According to DFT (r2SCAN), Ga3AlN3As [Pm] ((001) plane strained biaxially by +2.4%, remaining dimensions unchanged) (remark: without LO-TO splitting) has a highest Γ-point phonon frequency of 593 cm-1.

According to PBEsol+D3, InGaSTe [P-3m1] has an incompressibility of 33 GPa.

According to PET-OMAD-S (machine-learned potential), zirconium nickel silicide (ZrNi2Si2) [I4/mmm] (pressure: 7.5 GPa) has a volume per atom of 12.9 Å^3/atom. Experimentally, ZrNi2Si2 (I4/mmm) at ambient pressure has a volume of 13.61 Å³/atom (diffraction).

According to DFT (r2SCAN), RhGeO4 [Cmmm] (uniaxial strain ∥ [010]: +1%) (remark: without LO-TO splitting) has a highest Γ-point phonon frequency of 798 cm-1.

At the PET-OMAD-S (machine-learned potential) level, CsCl-type TiRu shows a volume per atom of 14.1 Å^3/atom. In experiments on it, the volume is 14.42 Å³/atom (diffraction).

According to LAK, intermetallic LaNi [P2_1/m] has a density of states within about 0.4 eV of the Fermi energy of 0.806 states/eV per atom.

At the DFT (r2SCAN) level, hafnium zirconium nickel sulfide (HfZrNiS4) [Cm] ((001) plane strained biaxially by +2%, remaining dimensions unchanged) shows a nearest-neighbor distance averaged over all atoms of 2.373 Å, a d_min(Hf–first shell) of 2.497 Å and a distance from hafnium to the furthest atom in its first coordination sphere of 2.915 Å.

At the DD-RSH-CAM level, Ca2Cu4SeS3 [Cm] shows a calculated E_gap of 2.70 eV.

At the DFT (r2SCAN) level, intermetallic Y2IrIn [P4/mmm] shows a volume per atom of 23.4 Å^3/atom.

At the DFT-PBEsol level, barium niobium nickel arsenide (BaNbNiAs2) [I-4m2] shows an incompressibility of 75 GPa.

According to DFT-PBEsol, GeSiS2Se2 [C2] has an orientationally averaged effective hole mass (harmonic average) of 1.061 m_e, a Hill shear modulus of 14.84 GPa, a Hill-averaged Young's modulus of 36.39 GPa, a Voigt-Reuss-Hill Poisson ratio ν_VRH of 0.226 and a longitudinal wave velocity of the polycrystalline aggregate of 3.383 km/s.

According to PET-OMat-S (machine-learned potential), Ag4Pb2S2Te3Se [P1] has a Hill shear modulus of 7.10 GPa, a Hill-averaged Young's modulus of 20.02 GPa, a Voigt-Reuss-Hill Poisson ratio ν_VRH of 0.410, a longitudinal wave velocity of the polycrystalline aggregate of 2.772 km/s, a polycrystalline transverse sound velocity of 1.081 km/s and an elastic-constant Debye temperature TD of 115.8 K.

According to PET-OMat-S (machine-learned potential), calcium cobalt oxide (CaCo2O6) [P-31m] (remark: without LO-TO splitting) has a highest Γ-point phonon frequency of 627 cm-1.

According to DFT-PBEsol, Ag5Ge [Amm2] has a volume per atom of 16.7 Å^3/atom.

At the PET-OMat-S (machine-learned potential) level, intermetallic MgCu4Tl [F-43m] shows an incompressibility of 83 GPa.

At the DFT-PBEsol level, intermetallic NbIr2 [I4_1/amd] shows a volume per atom of 15.7 Å^3/atom.

At the DFT-PBEsol level, Al3GaPAs3 [R3m] shows a calculated E_gap of 1.21 eV.

According to DFT-PBEsol, AlGaP2O8 [Cm] has a calculated lowest direct band-gap energy E_dir of 4.360 eV.

According to PET-MAD-S 1.6 (machine-learned potential), V3Rh [Pm-3n] has a volume per atom of 13.4 Å^3/atom. In experiments on V3Rh (Pm-3n), the volume is 13.54 Å³/atom (diffraction).

According to SevenNet-l3i5 (machine-learned potential), intermetallic Ta2AgPdAl2 [C2/m] has an incompressibility of 164 GPa.

According to hybrid DFT (HSE06), beryllium cadmium zinc sulfide (BeCdZn2S4) [R3m] (ε_biax = +1.5% in the (0001) plane) has a calculated E_gap of 2.93 eV.

According to SevenNet-0 (machine-learned potential), gadolinium vanadium oxide (GdVO4) [I4_1/a] has a frequency of the lowest Γ-point optical mode (negative values denote imaginary frequencies) of 101.0 cm-1.

At the DFT (r2SCAN) level, spinel MgV2O4 [Fd-3m] (+2% biaxial strain in the (001) plane) (remark: not the ground state) shows a total magnetic moment per atom of 0.57 μB per atom.

At the GFN1-xTB (tight binding) level, Cu [Fm-3m] (uniaxial strain ∥ [110]: +1%) shows an elastic strain energy of 0.292 meV atom⁻¹ and a longitudinal stress in uniaxial tension (+) or compression (−) of 0.633 GPa.